TiVO4 (space group P21/m); PBEsol0; theoretical band gap 3.22 eV
Ca2OsH6 (space group Fm-3m), (111) facet, 16.5 Å slab; PBE0@PBE; theoretical band gap 4.53 eV
ordered SnSe0.5S1.5 (space group R-3m); mBJ; theoretical band gap 1.46 eV
ordered Zr0.5Ti0.5O2 (space group Pmma), (100) facet, 7.8 Å slab; HSE; theoretical band gap 3.95 eV [experiment: bulk Zr0.5Ti0.5O2 (alloy, Pbcn): band gap = 3.65 eV (diffuse reflectance at room temperature)]